According to DFT (PBEsol), HfZr2NbO8 (R-3m) has a volume of 10.6 Å^3/atom.
According to GFN1-xTB (tight binding), monoclinic CGeSi2 (Cm) (-3.6% (010) biaxial strain) has a volume of 15.4 Å^3/atom.
At the DFT (PBEsol) level, monoclinic Se3W (P21/c) shows a mean first-shell distance ⟨R⟩ for the Se site of 2.455 Å.
At the PBE+U level, cubic HfO3Pb (Pm-3m) (lattice parameters set to PbTiO3 values) shows a calculated direct gap E_g,dir of 2.479 eV. In the lab, unstrained HfO3Pb (perovskite, Pbam) shows a band gap of 3.4 eV (optical measurement).
According to DFT (PBEsol), cubic FePt (Pm-3m) (remark: not the ground state) has a volume of 13.8 Å^3/atom. Experiment gives FePt (P4/mmm) a volume of 13.70 Å³/atom (diffraction).
According to MACE-MPA-0 (machine-learned potential), tetragonal CN2Sr6Te (P4/mmm) (pressure: 4 GPa) has a volume of 24.3 Å^3/atom.
According to MS2, rocksalt PbSe (Fm-3m) (remark: without LO-TO splitting) has a top zone-centre optical mode of 46 cm⁻¹. When it is measured, the zone-centre TO phonon is 44 cm⁻¹ (300 K).
At the rVV10 level, trigonal Mo2STe3 (P3m1) shows a ΔE_f of -0.30 eV/atom.
At the DFT (PBEsol) level, rhombohedral CoIrNi2Si8 (R-3m) (+2% [0001] uniaxial strain) shows an average transverse strain of -0.611 %.
At the DFT (PBEsol) level, cubic BaFeO3 (Pm-3m) (AFM, alternating (001) planes) shows a N(E) within ~0.4 eV of E_F of 0.270 states/eV per atom, a maximum site-projected spin moment of 2.678 μ_B and a relative energy vs. the run started from ferromagnetic order of 54.24 meV per Fe atom.
According to r2SCAN meta-GGA, face-centered cubic Rh has a bulk modulus B of 283 GPa. Experiment gives it a bulk modulus of 270.4 GPa (300 K).
According to DFT (PBEsol), a two-dimensional (2D) nanosheet of S2Ta has a N(E) within ~0.2 eV of E_F of 0.729 states/eV per atom.
At the SevenNet-l3i5 (machine-learned potential) level, trigonal Hg2Se3Te3Zn4 (P3m1) (+6.75% shear deformation between [11-20] and [0001]) shows a softest optical mode frequency at q = 0 (negative if unstable) of 16.83 cm⁻¹.
At the DFT (PBEsol) level, tetragonal Na3O4V (I-42m) (+1.6% (001) biaxial strain) shows a volume of 15.0 Å^3/atom.
At the PBE+U level, rhombohedral B6Ca2NiO12 (R-3) shows a maximum site-projected spin moment of 1.810 μ_B.
According to DFT (PBE), tetragonal AlIn2N6Y3 (P4mm) has a unit-cell edge length a of 3.404 Å, a lattice constant c of 13.88 Å, a ρ of 6.271 g/cm³ and a nearest-neighbor distance averaged over all atoms of 2.229 Å.
At the PBE+D3(BJ) level, 2H-Se2W (+3% [11-20] uniaxial strain) shows a volume of 20.3 Å^3/atom. When unstrained Se2W (P63/mmc) is measured, the volume is 20.15 Å³/atom (diffraction).
According to PET-OMat-S+D3(BJ) (machine-learned potential), Ba4Zn2AsPBi2 (Cm) (-1.5% biaxial strain in the (001) plane) has an E_strain of 2.885 meV/atom and a mean biaxial stress (tension positive) of -0.918 GPa.
According to DFT-LDA, trigonal MnMoP2 (P-3m1) has a N(E) within ~0.2 eV of E_F of 0.524 states/eV per atom, a ⟨v_F⟩ of 3.660 10⁵ m/s, a spin polarization near the Fermi level of -2.86 % and a maximum site-projected spin moment of 1.457 μ_B.
According to DFT (PBEsol), tetragonal Cr2N3Zr (I4/mmm) (remark: not the ground state; without LO-TO splitting) has a top zone-centre optical mode of 631 cm⁻¹.
According to PBE+U, orthorhombic CrCu2F4O (Cmcm) has a calculated k-mesh bandgap (can be wider than the actual bandgap, values under 0.1 eV given as 0) of 0.00 eV.
According to DFT-LDA, KF (Fm-3m) (+1.6% biaxial strain in the (001) plane) has an E_strain of 2.033 meV/atom and a mean biaxial stress (tension positive) of 1.547 GPa.
At the DFT (PBEsol) level, cubic O4SiZr (F-43m) shows a unit-cell edge length a of 8.246 Å, a ρ of 2.171 g/cm³ and a nearest-neighbor distance averaged over all atoms of 1.681 Å. Experiment gives O4SiZr (phase not stated) a density of 4.56 g/cm³ (tetragonal).
At the MS2 level, trigonal Ga2Ge2S5 (P-3m1) shows a calculated bandgap energy of 0.00 eV.
According to DFT (PBEsol), hexagonal O6PbSn2Sr (P-6m2) has a CBM effective mass of 0.54 m0.
According to r2SCAN meta-GGA, monoclinic BaO6SrTi2 (Cm) has a static dielectric constant of 68.9. Measurements on Ba0.5Sr0.5TiO3 (alloy, Pm-3m) find a static permittivity of 1077 (RLC bridge at 1 kHz).
At the SCAN level, Pt4S3Se5 (P3m1) (P3m1 order with 12% unlike pairs) (remark: doubtful: it includes the strain energy of another functional's geometry) shows a ΔE_f of -0.51 eV/atom.
At the DFT (PBEsol) level, Ga3AsSb2 (I-4m2) (+2.4% uniaxial strain along [001], other dimensions held) shows a calculated bandgap energy of 0.00 eV.
At the r2SCAN meta-GGA level, rhombohedral Na2NbO6Ta (R3) shows a CBM effective mass of 0.75 m0.
According to PW91, Ruddlesden-Popper Sr2TiO4 (I4/mmm) (+2% biaxial strain in the (110) plane) has a calculated bandgap energy of 1.95 eV. As measured, Sr2TiO4 (I4/mmm) has an optical gap of 3.46 eV (from a Tauc plot for an indirect gap, at an unstated temperature, by diffuse reflectance, on a powder).
According to DFT (PBEsol), rhombohedral BrCsF6 (R-3) has a softest optical mode frequency at q = 0 (negative if unstable) of 54.25 cm⁻¹.
At the DFT (PBEsol) level, trigonal Au2In3Pd (P3m1) (lattice parameters set to NiAu2In3 values) (remark: doubtful) shows a N(E) within ~0.2 eV of E_F of 0.286 states/eV per atom.